First-principles data

With PBEsol+D3(BJ), we obtain for Si replacing Al in tetragonal CdAl2S4 (I41/amd, No. 141) (sublattice concentration 1/8) (remark: doubtful: it includes the strain energy of another functional's geometry) a substitution energy of 2.3 eV.

With SevenNet-l3i5 (machine-learned potential), we obtain for TaNbO5 (Cm) a cell volume per atom of 14 Å^3/atom.

Calculations on a (10-10)-oriented surface of rhombohedral ordered Ga0.5Al0.5 (R-3m, No. 166) (8.3 Å thick film) with PBEsol (remark: doubtful) yield an average DOS within approximately ±0.2 eV of the Fermi level of 0.416 states/eV per atom.

Calculations on a two-dimensional crystal of monoclinic SnPtS2Se2 (Pm, No. 6) (1 monolayer) with HSE06@PBE (remark: doubtful) yield an electron affinity (EA) of 4.3 eV.

Experiment gives AlN (wurtzite, P63mc) an electron affinity of 1.9 eV (298 K). Calculations on a (10-10)-oriented surface of wurtzite AlN (P63mc, No. 186) (13.5 Å thick film) with PBE+D4 yield an electron affinity (EA) of 2.9 eV.

Calculations on rhombohedral B8N4AsP3 (R3m, No. 160) with SevenNet-0 (machine-learned potential) yield a formation enthalpy of -0.2 eV/atom.

Calculations on a neutral La vacancy in LaAgSb2 (P4/nmm) (32-atom cell) with r2SCAN yield an average outward displacement of the defect's nearest neighbors of -0.025 angstrom and a largest host-atom relaxation distance of 0.038 angstrom.

With PBE, we obtain for In5GaP6 (P31m) a theoretical bandgap of 0.6 eV.

Calculations on Fe replacing Pd in cubic LiPd2Sn (Fm-3m, No. 225) (sublattice concentration 1/16) with r2SCAN yield an average DOS within approximately ±0.4 eV of the Fermi level of 0.394 states/eV per atom, a spin polarization near the Fermi level of -5.18 %, a total spin magnetic moment of the cell of 1.97 μ_B and a maximum atom-resolved spin moment of 2.574 μ_B.

In the lab, CdTe (F-43m) shows an ionisation energy of 5.8 eV. Calculations on a (10-10)-oriented surface of wurtzite CdTe (P63mc, No. 186) (8.1 Å thick film) with PBE yield an IP of 5.3 eV.

With PET-OMat-S (machine-learned potential), we obtain for cubic Co3IrC (Pm-3m, No. 221) (remark: doubtful: the cell and its end members may not have kept one structure) an excess enthalpy over a mechanical mixture of Pm-3m Co4C and Pm-3m Ir4C of -28.95 meV per atom.

Calculations on Ga3Al3As2PSb3 (P31m) with PBE yield a longitudinal wave speed cL in a polycrystal of 4.807 km s⁻¹, a shear sound speed (polycrystalline) of 2.782 km s⁻¹ and a Debye characteristic temperature from elastic data of 309.8 K.

With PET-OMat-S (machine-learned potential), we obtain for a (100)-oriented surface of monoclinic ordered TiGe0.5Si1.5 (C2, No. 5) (8.4 Å thick film) an E_surf of 1.6 J m⁻².

Calculations on a neutral O-site vacancy (next to 1 Ge and 2 Sn) in orthorhombic ordered Sn0.5Ge0.5O2 (Cmmm, No. 65) (24-atom cell, μi = μi(pure element)) with PBE+D3(BJ) yield a ΔEf of 3.8 eV.

In experiments on bulk TiO2 (anatase, I41/amd), the smallest direct gap is 3.98 eV (experiment quoted from earlier work). With HSE06, we obtain for a (100)-oriented surface of TiO2(B) (C2/m, No. 12) (11.7 Å thick film) a theoretical minimum direct band gap of 4.503 eV.

With PBE+D3(BJ), we obtain for a two-dimensional crystal of rhombohedral InGaSSe (R3m, No. 160) (layer count 4) a cleavage energy of 0.3 J m⁻².